First-principles data

Crystal  Space group  System  Theory  Remark  Calculated E$_{g}$ [eV]  experiment
CuInSe$_{2}$ (copper indium diselenide)  P3m1  -  revPBE0  doubtful: the run may have ended in a false, metastable or unconverged electronic or spin state  0.34  CuInSe2 (phase not stated): band gap = 1.04 eV (direct, p-type)
Li$_{2}$InO$_{2}$F  P$\bar{3}$m1  -  LAK  -  3.86  -
HfTiRuZn  I4/mmm  -  hybrid DFT (HSE06)  -  0.00  -
MgLu3Y2  P4/mmm  -  rev-vdW-DF2  -  0.00  -
Ga$_{5}$P$_{2}$Sb$_{3}$  Imm2  at the lattice parameters of In$_{5}$P$_{2}$Sb$_{3}$  DFT-PBEsol  -  0.00  GaP0.40Sb0.60 (alloy, zinc blende, F-43m): band gap = 1.04 eV (film, 300 K, spectroscopic ellipsometry)
Zn$_{2}$SnSiAs$_{4}$  I$\bar{4}$  -  DD-r2SCANH  -  1.36  -
La$_{3}$NOS$_{2}$  C2/m  [100], [010] shear strain component = +1.5%  hybrid DFT (HSE06)  -  2.93  -
Ti$_{3}$RhMnCo  I4/mmm  -  DFT (r2SCAN)  -  0.00  -